Simulation summary

With HSE06 with spin-orbit coupling, we obtain for MgCd₃S₄ (space group #31) an offset of the lowest direct bandgap above the fundamental bandgap (HSE06 hybrid functional with spin–orbit interaction) of 0.00 eV and a HSE06 band gap reduction due to spin-orbit coupling of 0.02 eV.
With a thermal average over PBEsol's bands (fitted to HSE06's), we obtain for Zn₂TeS (space group #122) an electron conductivity mass m*c from the HSE06 band structure of 0.164 m0.
With DFT-r2SCAN, we obtain for Sc₃Ni₄Si₄ (space group #71) a total magnetic moment per atom of 0.00 μB/atom.
With r2SCAN, quasi-harmonic to first order, we obtain for Cu2MnAl Heusler alloy (space group Fm-3m) an αV/3 at 300 K (r2SCAN) of 14.41 ppm/K, a mean linear CTE (300–1000 K, r2SCAN) of 15.3 ppm/K, a Grüneisen γ (300 K, r²SCAN) of 1.84 and an isochoric temperature derivative of pressure at 300 K from r2SCAN of 5.49 MPa/K.
With r2SCAN's bands fitted to HSE06's (with spin-orbit coupling), we obtain for K₂Mg₂Si₂O₇ (space group #162) an input bandgap (HSE06+SOC) of 7.08 eV.
With DFT-r2SCAN, we obtain for Mg₂Ti₅C₃ (space group #166) a phonon-limited resistivity at 300 K along the most conductive direction (r2SCAN) of 14.16 uOhm cm.
Calculations on InSbSe4 (space group P2/m) with Boltzmann equation in r2SCAN+rVV10 yield a fractional contribution of intermode tunnelling to κph at T = 300 K from the phonon Boltzmann equation in r2SCAN of 2.00 % and an average relative linewidth ⟨Γ/ω⟩ at 300 K from the r2SCAN phonon Boltzmann equation of 2.00 %.
Calculations on Ti₅Al₂C₃ MAX phase with DFT-r2SCAN yield an atomic volume of 13.1 Å3/atom.
With DFT-HSE06, we obtain for BaHf₄N₆ (space group #63) a calculated electronic band gap of 1.20 eV.
Calculations on Ag₂Se (space group #62) with DFT-HSE06 yield a calculated electronic band gap of 0.30 eV. In the lab, Ag2Se (β) shows a band gap of 0.07 eV.
Calculations on Ca4PBr5 (space group C2/m) with r2SCAN's bands fitted to HSE06's (with spin-orbit coupling) yield an input bandgap (HSE06+SOC) of 2.94 eV.
Calculations on CaNb₂O₆ (space group #7) with r2SCAN+U yield a formation energy of -3.18 eV atom⁻¹. Measurements on CaNb2O6 (Pbcn) find a formation enthalpy of -2664 kJ/mol, or -3.068 eV/atom (powder, 298.15 K).
With DFT-r2SCAN, we obtain for a (10-11)-oriented MgMn₂As₂ surface (space group #164) a VBM depth below vacuum of 4.09 eV.
With DFT-r2SCAN, we obtain for the (01-12) surface of Hf6C (space group P-3m1) a surface energy γ of 2.06 J m-2.
Calculations on NiCuAl (space group P4mm) with DFT-r2SCAN yield an atomic volume of 11.7 Å3/atom.
Calculations on Fe7Ni3 (space group C2/m) with DFT-r2SCAN yield a principal plasma energy ratio ħω_p,mid/ħω_p,max of 0.99, a flat-surface solar absorptance of 34 %, a T_vis (daylight, 10 nm thick film) of 25 %, a plasmonic quality factor −ε1/ε2 at 250 nm of 0.74, a power reflection coefficient at 250 nm of 55 % and a difference in reflectivity between polarization directions at a wavelength of 250 nm of 1 points.
Calculations on wurtzite-stannite Cu2CdGeS4 (space group Pmn21) with r2SCANh yield a calculated smallest direct gap of 1.55 eV, a calculated SOC-corrected band gap of 1.55 eV, a crystal density of 4.62 g/cm^3 and a signed distance to the hull of all other phases (positive above) of -16 meV atom⁻¹. In the lab, Cu2CdGeS4 (Pmn21) shows a band gap of 2.04 eV (powder, external quantum efficiency edge), a band gap of 2.05 eV (orthorhombic) and a density of 4.6 g/cm³ (orthorhombic, from X-ray cell).
Calculations on Ba₃TeO₆ (space group #148) with r2SCANh, of the electrons alone, at long wavelengths yield an optical anisotropy Δn of 0.020 and an index of refraction of 1.888.
With r2SCAN+rVV10, we obtain for LaRu₂Ge₂ (space group #139) a degree of current spin polarization (negative when minority-spin dominated) of 0.00 %, a root mean square Fermi velocity of 5.57 10⁵ m/s, a minimum plasma energy ħω_p over all directions of 3.17 eV, a ρλ product of 17.4 10⁻¹⁶ Ω m², a ρλ along the best axis of 10.3 10⁻¹⁶ Ω m² and a resistivity scaling figure of merit ρ0 × λ (worst axis) of 26.3 10⁻¹⁶ Ω m².
With DFT-r2SCAN, we obtain for ScAlO3 perovskite (space group Pnma) a crystal density of 4.29 g/cm^3, a signed distance to the hull of all other phases (positive above) of 15 meV atom⁻¹ and a cohesive energy Ec of 6.80 eV atom⁻¹. In the lab, ScAlO3 (Pnma) shows a density of 4.28 g/cm³ (perovskite).
With DFT-r2SCAN, we obtain for BaZn(CO3)F2 (space group P63/m) a crystal density of 4.99 g/cm^3, a signed distance to the hull of all other phases (positive above) of -21 meV atom⁻¹ and a cohesive energy Ec of 5.25 eV atom⁻¹.
With DFT-r2SCAN, we obtain for CsPO₂N₂H₄ (space group #96) a crystal density of 3.12 g/cm^3, a signed distance to the hull of all other phases (positive above) of -33 meV atom⁻¹ and a cohesive energy Ec of 4.02 eV atom⁻¹.
Calculations on Re₂N (space group #194) with the Boltzmann equation for a metal (on r2SCAN's electron-phonon coupling, with PBEsol's spin-orbit correction) yield a r2SCAN electron mean free path at 300 K, including any spin-orbit correction of 5.3 nm, a phonon-limited electrical resistivity at 300 K of 24.39 uOhm cm, a r2SCAN resistivity of a square wire of width 8 nm at 300 K, including any spin-orbit correction of 34.1 uOhm cm, an electron Drude lifetime τD at T = 300 K from r2SCAN, with spin–orbit correction if any of 7.3 fs, a ρ_max/ρ_min over directions (r2SCAN, SOC-corrected where applicable) of 1.14 and an electrical resistivity due to phonon scattering at 300 K in the direction of highest conductivity (r²SCAN plus any spin-orbit coupling correction) of 23.40 uOhm cm.
Calculations on MnTi₂O₆ (space group #12) with Boltzmann equation in r2SCAN+U yield a κC/(κP + κC) at T = 300 K (r2SCAN+U phonon BTE) of 4.36 % and a mean fractional linewidth ⟨Γ/ω⟩ at T = 300 K from the r2SCAN+U phonon Boltzmann equation of 1.63 %.